Q: What does DFT-r2SCAN give for Al4P2AsSb [Amm2] (-0.75% biaxial strain in the (001) plane) (remark: without LO-TO splitting)?
A: The highest optical phonon frequency at Γ is 423 cm⁻¹.

Task: estimate the DFT-r2SCAN result for Pb2ZrTaO6 [R3m] (remark: without LO-TO splitting).
Answer: highest optical phonon frequency at Γ 791 cm⁻¹

Q: What does PET-MAD-S 1.6 (machine-learned potential) give for ε-iron monosilicide (remark: without LO-TO splitting)?
A: The highest optical phonon frequency at Γ is 467 cm⁻¹.
As measured, it has a highest zone-centre phonon of 436 cm⁻¹ (cubic B20, Raman scattering).

Q: What does PET-OMat-S (machine-learned potential) give for MgHg2Se2Te [Imm2] (remark: without LO-TO splitting)?
A: The highest optical phonon frequency at Γ is 265 cm⁻¹.